PBE gives wurtzite magnesium telluride a calculated smallest direct gap of 2.374 eV. When MgTe (P63mc) is measured, the band gap is 3.49 eV (β, wurtzite, direct).

PBE predicts that MgRuAs2 in R3m has a density of 4.807 g/cm³, a mean distance to the nearest neighbour of 2.420 Å, a lattice constant a of 4.012 Å, a lattice constant c of 20.46 Å and a mean distance from the As site to its first shell of neighbours of 2.477 Å.

PBE0 gives wurtzite InP in P63mc a calculated smallest direct gap of 2.367 eV. Experiment gives InP (P63mc) a band gap of 1.42 eV (nanostructure, 300 K, photoluminescence).

PET-OMat-S (machine-learned potential) gives InB2Sb2As in P3m1 (at 6 GPa) a volume of 20.2 Å³ per atom.

r2SCAN predicts that GdInN2 in R-3m (+3% biaxial strain in the (0001) plane, other dimensions held) has a largest spin moment on one atom of 6.754 μB.

PBE predicts that CdHgZnS3 in P3m1 has an elastic Debye temperature of 219.3 K.

PW91 predicts that TiVO4 in I-4m2 (+3.6% biaxial strain in the (001) plane, other dimensions held) has a density of states within about 0.2 eV of the Fermi level of 0.589 states/eV per atom, a spin polarisation near the Fermi level of 99.54 % and a largest spin moment on one atom of 1.029 μB.

HSE06@PBE predicts that SrPbHfZrO6 in R3m has a calculated band gap of 5.14 eV.

AM05+U gives 15R-zinc(II) sulfide a calculated smallest direct gap of 2.741 eV. In experiments on ZnS (β, F-43m), the band gap is 3.6 eV (0 K).

r2SCAN gives HfNbCN in R3m a volume of 11.5 Å³ per atom.

r2SCAN predicts that PbZn5S3Se3 in Cm has an energy of formation of -0.77 eV per atom.

PBE predicts that Au10SnBi in C2 (-0.8% uniaxial strain along [100]) has a longest distance from Sn to its first shell of neighbours of 3.018 Å and a mean transverse strain of 0.382 %.

PBEsol gives Pb3SiGe4 in P3m1 (-0.75% uniaxial strain along [1-100]) a density of states within about 0.2 eV of the Fermi level of 0.163 states/eV per atom, an energy relative to the unstrained cell of 0.339 meV/atom and a uniaxial stress, positive in tension of -0.490 GPa.

PBE+D3(BJ) predicts that SbNbBi2Br2 in P-6m2 (on the lattice of SbNbBi2I2) has a density of states within about 0.2 eV of the Fermi level of 0.732 states/eV per atom.

PBE predicts that W2ZrC3 in P-3m1 has a volume of 11.2 Å³ per atom.

SevenNet-0 (machine-learned potential) predicts that LuScSi2O7 in C2/m (C2 order with 67% unlike pairs) has a volume of 12.3 Å³ per atom.

PBE predicts that a 2D slab of molybdenum(IV) selenide has an electron affinity of 3.89 eV.

GFN1-xTB (tight binding) predicts that Mo2S3Se in P21/m (+0.5% uniaxial strain along [010]) (remark: doubtful: it relaxed to a cell whose proportions differ from the given one's by over 8%) has a mean electron mass of 0.84 electron masses.

PBE gives Ti3Pt3GeSi2 in P-6 (+3.38% shear strain between [1-100] and [0001]) a mean distance to the nearest neighbour of 2.510 Å, a shortest distance from Ge to its first shell of neighbours of 2.506 Å and a longest distance from Ge to its first shell of neighbours of 2.787 Å.

PBEsol predicts that PbMgSSe in P3m1 has a hole mass (harmonic mean over directions) of 3.237 m_e.

PBEsol gives HfMoN2 in P-6m2 (+1.5% shear strain between [11-20] and [1-100]) a mean distance to the nearest neighbour of 2.079 Å, a shortest distance from Hf to its first shell of neighbours of 2.081 Å and a longest distance from Hf to its first shell of neighbours of 2.191 Å.

PBEsol predicts that CdZnF4 in Cmmm (at 3 GPa) (remark: doubtful) has a lowest optical phonon at the zone centre (negative if imaginary) of -41.29 cm⁻¹.

PBE gives SnPb5Si2 in Cm an energy of formation of 0.31 eV per atom.

MS2 gives antimony selenide bromide in Pnma (remark: doubtful: it includes the strain energy of another functional's geometry) an energy of formation of -0.46 eV per atom.

PBEsol predicts that MoNbCN in P4/mmm has an energy of formation of -0.49 eV per atom.

PBEsol gives ZrTiN2 in P4/mmm (-1% biaxial strain in the (110) plane) a density of states within about 0.2 eV of the Fermi level of 0.393 states/eV per atom, a mean Fermi velocity of 7.668 10⁵ m/s, an energy relative to the unstrained cell of 4.854 meV/atom and a mean in-plane stress, positive in tension of -7.234 GPa.

GW (G0W0 from PBE) predicts that Al4PSb2As in Pmm2 has a calculated band gap of 1.27 eV.

RPBE gives In2GaAsSb2 in P3m1 (at 6 GPa) (remark: without LO-TO splitting) a top optical phonon of 225 cm⁻¹.

HSE06 predicts that C in Fd-3m has a calculated smallest direct gap of 6.976 eV. In the lab, it shows a smallest direct gap of 7.4 eV (diamond, single crystal, 300 K, type IIa, optical).

HSEsol gives zincblende gallium mononitride a calculated smallest direct gap of 2.753 eV. Measurements on it find a band gap of 3.3 eV (zincblende, 0 K).

HSE06 predicts that ScBi2InO6 in R-3 has a calculated smallest direct gap of 4.038 eV.

r2SCAN+D3(BJ)-ATM predicts that TiSiC2 in R3m (+1.6% uniaxial strain along [0001]) has a lowest optical phonon at the zone centre (negative if imaginary) of 177.0 cm⁻¹.